Simulation summary

1. ZnAlInO4 (Imma, No. 74): r²SCAN+D4 (remark: doubtful) hole mass (harmonic mean over directions) 1.363 m_e
2. Zn2Ge (Fm-3m, No. 225): MS0 energy of formation 0.09 eV/atom
3. CaCuMnGe2 (I-4m2, No. 119): PET-OMat-S (machine-learned potential) (remark: without LO-TO splitting) top optical phonon 240 cm-1
4. Ca2GeSe4 (Ama2, No. 40): PBEsol volume 25.6 Å³/atom
5. B19 TiPt, +1.5% uniaxial strain along [001]: PBEsol volume 15.2 Å³/atom; vs observed: unstrained TiPt (Pm-3m): volume = 16.26 Å³/atom (diffraction)
6. Lu3AgGa2 (P4/mmm, No. 123): PBEsol elastic constant C33 90.50 GPa, elastic constant C44 56.66 GPa, Poisson's ratio (Hill average) 0.347, longitudinal speed of sound in a polycrystal 3.326 km/s, transverse speed of sound in a polycrystal 1.611 km/s, elastic Debye temperature 196.2 K
7. Na2SrSnBr6 (R3, No. 146): LDA computed smallest direct gap 3.237 eV
8. ScNbO4 (I41/a): MACE-MPA-0 (machine-learned potential) volume 11.4 Å³/atom
9. dicopper antimonide (Cu2Sb) (P4/nmm, No. 129): r²SCAN+SOC energy of formation 0.03 eV/atom; vs observed: formation enthalpy = -12 kJ/mol (thermochemical compilation)
10. Ca4Pd4ZnAg (C2/m, No. 12): MS0 density of states within about 0.2 eV of the Fermi level 0.358 states/eV per atom
11. ScZr3O (Pm-3m, No. 221): HSE06 energy of formation -1.10 eV/atom
12. Mg4AuCu3 (P4/mmm, No. 123): WC density of states within about 0.2 eV of the Fermi level 0.294 states/eV per atom
13. magnesium peroxide (MgO2) (Cmcm, No. 63): LDA computed band gap 1.42 eV; vs observed: MgO2 (Pa-3): optical gap = 4.41 eV (nanostructure, UV-Vis absorption)
14. AgSbS2 (Pnma): PBEsol energy of formation -0.21 eV/atom; vs observed: AgSbS2 (phase not stated): formation enthalpy = -0.267 eV/atom (298 K, EMF)
15. ordered In0.5Ga0.5S0.5Te0.5 (Pm, No. 6), +2% biaxial strain in the (001) plane, other dimensions held: LDA computed band gap 0.89 eV
16. ordered Mg0.75Cd0.25Te (P-43m, No. 215): r2SCAN energy of formation -0.94 eV/atom